Compound & Space group & Functional & Remark & Result & observed \\
\hline
ZnTaSi2N4 & P-6m2 & r2SCAN & - & maximum local magnetic moment 0.07 μB; μ0M 0.00 T; absolute spin polarisation at the Fermi level 0.00 % & - \\
HoNi6Pt24Pb & P4/mmm & r2SCAN & 4f moments left out & maximum local magnetic moment 1.22 μB; μ0M 0.00 T; absolute spin polarisation at the Fermi level 0.00 %; E(lowest non-FM order) − E(FM) -38 meV per magnetic atom & - \\
inverse spinel NiGa2O4 & Imma & r2SCAN+U+rVV10 & - & maximum local magnetic moment 1.68 μB; μ0M 0.00 T & - \\
FeB3 & Pmm2 & r2SCAN & - & maximum local magnetic moment 0.58 μB; μ0M 0.05 T; absolute spin polarisation at the Fermi level 3 %; E(lowest non-FM order) − E(FM) -19 meV per magnetic atom & - \\
V3Mn5Si16 & Fmmm & r2SCAN & - & maximum local magnetic moment 1.41 μB; μ0M 0.08 T; absolute spin polarisation at the Fermi level 68 %; E(lowest non-FM order) − E(FM) 8.9 meV per magnetic atom & - \\
Ba16Ga6O & C2 & r2SCAN & - & maximum local magnetic moment 0.33 μB; μ0M 0.00 T; absolute spin polarisation at the Fermi level 71 %; E(lowest non-FM order) − E(FM) 19 meV per magnetic atom & - \\
V2GeAs & P21/m & r2SCAN & - & maximum local magnetic moment 1.69 μB; μ0M 0.00 T; absolute spin polarisation at the Fermi level 0.00 % & - \\
Co2Pt5Cu & I4/mmm & r2SCAN & - & maximum local magnetic moment 2.23 μB; μ0M 0.58 T; absolute spin polarisation at the Fermi level 42 %; E(lowest non-FM order) − E(FM) 4 meV per magnetic atom & - \\
InTa3Si6N12 & P-62m & r2SCAN+rVV10 & the magnetic order is undecided & maximum local magnetic moment 0.06 μB; μ0M 0.02 T; absolute spin polarisation at the Fermi level 19 %; E(lowest non-FM order) − E(FM) 1 meV per magnetic atom & - \\
Rb3GdMgHfO6 & P-6c2 & r2SCANh & the magnetic order is undecided & maximum local magnetic moment 6.88 μB; μ0M 0.44 T; E(lowest non-FM order) − E(FM) 0.0 meV per magnetic atom & - \\
ThCr2Si2 & I4/mmm & r2SCAN & - & maximum local magnetic moment 3.01 μB; μ0M 0.00 T; absolute spin polarisation at the Fermi level 0.00 %; E(lowest non-FM order) − E(FM) -333 meV per magnetic atom & ordered moment = 1.2 μB (for Cr, give or take 0.15, at 1.5 K, by neutron diffraction, on a powder) \\
LiMnP3O9 & P212121 & r2SCAN & the magnetic order is undecided & maximum local magnetic moment 4.24 μB; μ0M 0.00 T; E(lowest non-FM order) − E(FM) 0.0 meV per magnetic atom & - \\